formula, space group, case, theory, remark, result, measured
rhombohedral Ag1 Rh1 Se2, R-3m, -, rSCAN, -, reflectance at 589 nm 50.62 %; n(589 nm) 3.553; k (589 nm) 2.838; n(193 nm) 1.597; k (193 nm) 1.521, -
trigonal Cu2 Ge1 La6 Se14 Si1, P3, -3.6% uniaxial strain along [1-100], r2SCAN meta-GGA, without LO-TO splitting, maximum zone-center phonon frequency (no LO-TO splitting) 429 cm⁻¹, -
TeSe3O8, Ama2, -2% uniaxial strain along [010], HSE06+D3(BJ), -, atomic volume 14.5 A^3/atom, -
Rb2K2SeS, Pmn21, +0.5% biaxial strain in the (010) plane, CAM-B3LYP, -, theoretical smallest valence-to-conduction band gap at the same k-point 5.691 eV, -
α-quartz germania, -, +6.75% shear strain between [1-100] and [11-20], M05, -, theoretical smallest valence-to-conduction band gap at the same k-point 6.520 eV, "unstrained GeO2 (hexagonal, quartz type, P3121): band gap = 6.6 eV"
cubic Ni1 Sn1, Pm-3m, -, r2SCAN meta-GGA, without LO-TO splitting, maximum zone-center phonon frequency (no LO-TO splitting) 126 cm⁻¹, -
trigonal Hf1 N6 Ti4 V1, P3m1, -, r2SCAN meta-GGA, -, average DOS within approximately ±0.4 eV of the Fermi level 0.478 states/eV per atom, -
orthorhombic Ba1 Bi2 S4, Cmcm, -, HSE06 hybrid DFT, -, theoretical energy gap 1.50 eV, -
cubic Ag1 Ca1 Mg1 Y1, F-43m, -, DFT (PBEsol), -, atomic volume 25.3 A^3/atom, -
NiAs-type IrSn, P63/mmc, -, r2SCAN meta-GGA, -, average DOS within approximately ±0.2 eV of the Fermi level 0.363 states/eV per atom; average electron speed at the Fermi level 8.381 10⁵ m/s, -
monoclinic Ca2Nb2O7 (calcium pyroniobate), C2/m, -, r2SCAN meta-GGA, -, atomic volume 16.1 A^3/atom, "Ca2Nb2O7 (Pna21): volume = 12.73 Å³/atom (293 K, diffraction)"
cubic Au1 Li1 Tl1 Y1, F-43m, -, TASK, doubtful: the gap is so narrow that the bands may be inverted, hole effective mass mh* harmonically averaged over directions 0.198 mₑ, -